First-principles data

We ran DFT (r2SCAN) on the (11-20) facet of trigonal C2NbSi [P3m1] (4.8 Å thick film) and found that its ionization energy is 4.74 eV. We ran DFT (r2SCAN) on Si2GeSn [P3m1] and found that its density of states within about 0.4 eV of the Fermi energy is 0.080 states/eV per atom. When NY (Fm-3m) is measured, the smallest direct gap is 1.45 eV (powder, optical absorption edge). When rock-salt NY is calculated with HSE06@PBE, the calculated minimum direct energy gap is 1.639 eV. We ran DFT-PBEsol on a (001) film of HfC (about 12 Å thick, with Nb for the outermost Hf) and found that its average nearest-neighbor distance is 2.177 Å, its vertical height h between the lowest and highest atoms is 9.092 Å and its nearest-neighbour distance from a substitution site to the rest of the slab is 2.031 Å.